- Au2TiF6 [P-31m, No. 162]: HSE theoretical band gap 2.13 eV
- SrCa2Cr3Ni3P6 [F222, No. 22]: PBEsol+DMFT theoretical band gap 0.00 eV
- CdMg3S4 [I-42m]: GGA-PBEsol theoretical band gap 2.65 eV
- YInS3 [Cmc21]: rev-vdW-DF2 theoretical band gap 1.70 eV
- CrZn3Se4 [P-43m], spins ferromagnetic: HSE theoretical band gap 0.00 eV
- TaNbInB [P-3m1, No. 164], using the TaNbInC cell parameters: GGA-PBEsol theoretical band gap 0.00 eV
- D88 Mn5Ge3, (0001) biaxial strain, ε = -1.2%: GGA-PBEsol theoretical band gap 0.00 eV [observed: unstrained Mn5Ge3 (P63/mcm): band gap 0 eV (metallic, no gap)]
- Mg2GdAg [I4/mmm, No. 139]: HSE12s theoretical band gap 0.00 eV
- ordered NiGe0.5Si0.5 [P4/nmm, No. 129], (001) biaxial strain, ε = +1.5%: r²SCAN theoretical band gap 0.00 eV
- W4IrRhAl6 [P-3m1, No. 164]: HSE theoretical band gap 0.00 eV
- Pb5S6 [C2/m, No. 12]: HSE theoretical band gap 0.00 eV
- cubic perovskite CsCdF3: DD-r2SCANH theoretical band gap 7.87 eV
- In2HfSiO7 [Cm]: evGW@r2SCAN theoretical band gap 5.51 eV
- MnPtAl [P63/mmc, No. 194]: AM05+SOC theoretical band gap 0.00 eV
- Ge-III, (100) biaxial strain, ε = +1.5%: HSE theoretical band gap 0.87 eV
- Pb3Si3N8 [P-6, No. 174]: HSE theoretical band gap 1.31 eV
- IrO2 [Pa-3, No. 205]: HSE12+SOC theoretical band gap 0.00 eV [observed: IrO2 (rutile, P42/mnm): band gap 0 eV (metallic, no gap)]
- ordered Hf0.25Zr0.75S0.25Te1.75 [P3m1, No. 156], at 6 gigapascals: HSE06+D3(BJ) theoretical band gap 0.00 eV
- Ta3Nb2CN4 [P3m1, No. 156]: r2SCAN+SOC theoretical band gap 0.00 eV
- Y3Cu4Ge4 [Immm, No. 71], ε_[001] = +3%, uniaxial: HSE theoretical band gap 0.00 eV
- Zr4PSe5 [C2/m], +2.4% biaxial strain in the (001) plane: r²SCAN theoretical band gap 0.00 eV
- CaScSeS [R3m, No. 160]: MS2 theoretical band gap 0.00 eV
- ordered FeAl1.5Ga0.5 [Fd-3m, No. 227]: GGA-PBEsol theoretical band gap 0.00 eV
- WMo2Al8 [C2/m, No. 12]: AM05 theoretical band gap 0.00 eV